Calculated properties

1. ordered SrSe0.6S0.2Te0.2 (space group #8): hybrid DFT (HSE06) (remark: doubtful: it includes the strain energy of another functional's geometry) energy of mixing from Sr5Se4Te and Sr5S4Te in the I4/m structure 3.189 meV/atom
2. chalcopyrite MgSnAs2, on the lattice of CdSnAs2: DFT (r2SCAN) mean distance to the nearest neighbour 2.639 Å, mean distance from the Mg site to its 4 nearest neighbours 2.646 Å
3. YScZn4 (space group #12): DFT (r2SCAN) elastic Debye temperature 314.0 K
4. InGaAl2N4 (space group P-42m), at 5 GPa: hybrid DFT (HSE06) computed smallest direct gap 3.301 eV
5. MgNbN2 (space group #166): DFT (r2SCAN) volume 10.4 Å³ per atom
6. ZrNbSn (space group #139), +3% biaxial strain in the (110) plane, other dimensions held: DFT (PBEsol) computed band gap 0.00 eV
7. ordered In0.25Al0.5Ga0.25As0.25Sb0.75 (space group #6): DFT (PBEsol) volume 28.6 Å³ per atom
8. CdPb3SeTe3 (space group R3m): AM05 hole mass (harmonic mean over directions) 0.281 m_e
9. ordered PtGa0.25Al0.75 (space group #123): MS1 density of states within about 0.2 eV of the Fermi level 0.327 states/eV per atom
10. Ge2W (space group #139): DFT (r2SCAN) formation energy 0.13 eV per atom
11. LaCuS2 (space group #156), at 3 GPa: r2SCAN+D3(BJ) volume 21.5 Å³ per atom [observed: LaCuS2 (P21/c) at ambient pressure: volume = 20.86 Å³/atom (diffraction)]
12. BaScLiSSe2 (space group #63), -1% biaxial strain in the (100) plane: DFT (r2SCAN) (remark: without LO-TO splitting) highest zone-center phonon frequency 441 cm⁻¹
13. Pd5In (space group #189): hybrid DFT (HSE06) (remark: without LO-TO splitting) highest zone-center phonon frequency 205 cm⁻¹
14. Cu2ZnSiS2Se2 (space group Fmm2): BLYP volume 21.4 Å³ per atom
15. wurtzite AlAs (space group P63mc), -2.4% uniaxial strain along [0001]: DFT (PBEsol) energy relative to the unstrained cell 5.570 meV/atom, uniaxial stress, positive in tension -3.216 GPa
16. Ba2AuAs (space group #166): hybrid DFT (HSE06) (remark: doubtful) hole mass (harmonic mean over directions) 1.187 m_e
17. CaLaPd2Sb2 (space group #164): hybrid DFT (HSE06) volume 25.0 Å³ per atom
18. HfTiN2O (space group #107), +1.6% biaxial strain in the (110) plane, other dimensions held: PET-OMAD-S (machine-learned potential) energy relative to the unstrained cell 9.820 meV/atom, mean in-plane stress, positive in tension 6.156 GPa
19. Hf3TaC4 (space group #139): DFT (PBEsol) elastic constant C33 600.9 GPa, elastic constant C44 192.2 GPa, Poisson's ratio (Hill average) 0.195, longitudinal speed of sound in a polycrystal 6.429 km/s, transverse speed of sound in a polycrystal 3.959 km/s, elastic Debye temperature 570.5 K
20. BaPdZnSi (space group #160): DFT (r2SCAN) volume 23.5 Å³ per atom
21. CaMgAgAuCd (space group #20), on the lattice of CaMgAgAuZn: PET-OMAD-S (machine-learned potential) (remark: without LO-TO splitting) highest zone-center phonon frequency 273 cm⁻¹
22. In2AlSb3 (space group #156): PBEsol+D3(BJ) volume 32.1 Å³ per atom
23. post-perovskite MgGeO3 (space group Cmcm): PET-MAD-S 1.6+D3(BJ) (machine-learned potential) volume 9.0 Å³ per atom [observed: MgGeO3 (C2/c): volume = 10.88 Å³/atom (293 K, diffraction)]
24. SrMg2As2 (space group #164): DFT (r2SCAN) density 3.800 g/cm³, mean distance to the nearest neighbour 2.779 Å, lattice constant a 4.411 Å, lattice constant c 7.420 Å, mean distance from the As site to its 4 nearest neighbours 2.680 Å